LiVS2 (P-3m1): theory against experiment

Lattice constant c
- calculated, DFT-LDA: 6.102 Å
- experiment: 6.138 Å (diffraction)
- experiment: 6.138 Å

Lattice constant a
- calculated, DFT-LDA: 3.239 Å
- experiment: 3.38 Å (diffraction)

Volume
- calculated, r2SCAN meta-GGA: 15.77 Å³/atom
- calculated, DFT-LDA: 13.86 Å³/atom
- calculated, DFT (PBE): 15.48 Å³/atom
- calculated, SevenNet-l3i5 (machine-learned potential): 15.22 Å³/atom
- calculated, r2SCAN+rVV10: 15.53 Å³/atom
- calculated, r2SCANh: 15.98 Å³/atom
- calculated, DFT (PBEsol): 14.32 Å³/atom
- calculated, PET-OMat-S (machine-learned potential): 14.77 Å³/atom
- experiment: 15.19 Å³/atom (diffraction)